Simulation summary

| Compound | Space group | System | Functional | Cell volume per atom [Å^3/atom] | experiment |
|---|---|---|---|---|---|
| cubic Cs3TeO4Cl | #215 | - | DFT (PBEsol) | 29.4 | - |
| monoclinic Ba2Sn3O8 | #12 | -1.5% (001) biaxial strain | HISS | 15.6 | - |
| cubic ZrCu2Ga | #225 | - | DFT-LDA | 14.1 | - |
| SnGeSiO6 | P312 | - | SevenNet-l3i5 (machine-learned potential) | 10.0 | - |
| tetragonal LaScSb | #129 | - | BEEF-vdW | 28.8 | - |
| orthorhombic Hg2Zn3S2Te3 | #44 | - | HSE06 hybrid DFT | 27.5 | - |
| tetragonal Au2CdI4 | #121 | - | PET-OMat-S (machine-learned potential) | 39.1 | - |
| delafossite ScCuO2 | #166 | -3.6% uniaxial strain parallel to [0001] | rigid-ion Morse (force field) | 12.6 | unstrained ScCuO2 (R-3m): volume 12.75 Å³/atom (diffraction) |
| orthorhombic Ca2CuS3 | #71 | - | HSE06 hybrid DFT | 21.0 | - |
| trigonal SnGe | #156 | +1.5% (11-20) biaxial strain | revTPSS | 29.5 | - |
| monoclinic Ge4O2SBr2 | #12 | - | MACE-MPA-0 (machine-learned potential) | 22.0 | - |
| trigonal Ge3S2Se4 | #164 | - | BEEF-vdW | 24.4 | - |
| CdZnSSe | R3m | - | MACE-MPA-0 (machine-learned potential) | 24.9 | - |
| rhombohedral GaAlN2 | #160 | - | r2SCAN meta-GGA | 10.9 | - |
| rhombohedral HgGa4P4Te | #160 | -3.6% (0001) biaxial strain | DFT (PBEsol) | 21.3 | - |
| monoclinic Y10PN | #10 | - | HSE06 hybrid DFT | 29.3 | - |